First-principles data

Q: What does rigid-ion Morse (force field) give for Sn2GeSiO8 [Pm, no. 6] (+1.5% biaxial strain parallel to (001))?
A: The cell volume per atom is 10.5 Å³ per atom.

Task: estimate the r²SCAN result for RbAuSe [Cmcm] (+1.5% biaxial strain in the (001) plane).
Answer: cell volume per atom 33.6 Å³ per atom
As measured, unstrained RbAuSe (Cmcm) has a volume of 31.76 Å³/atom (diffraction).

Q: What does GGA-PBE give for Hf3ZrO8 [Amm2, no. 38] (under uniaxial strain of +1.6% in the [100] direction, other dimensions fixed) (remark: doubtful)?
A: The orientationally averaged effective hole mass (harmonic average) is 1.676 mₑ.

Q: What does PET-MAD-S 1.6 (machine-learned potential) give for Si3Ge5 [Pm, no. 6] (+2% biaxial (010) strain at constant perpendicular cell length)?
A: The strain energy Es is 9.544 meV/atom and the avg. in-plane stress (+ = tension) is 3.356 GPa.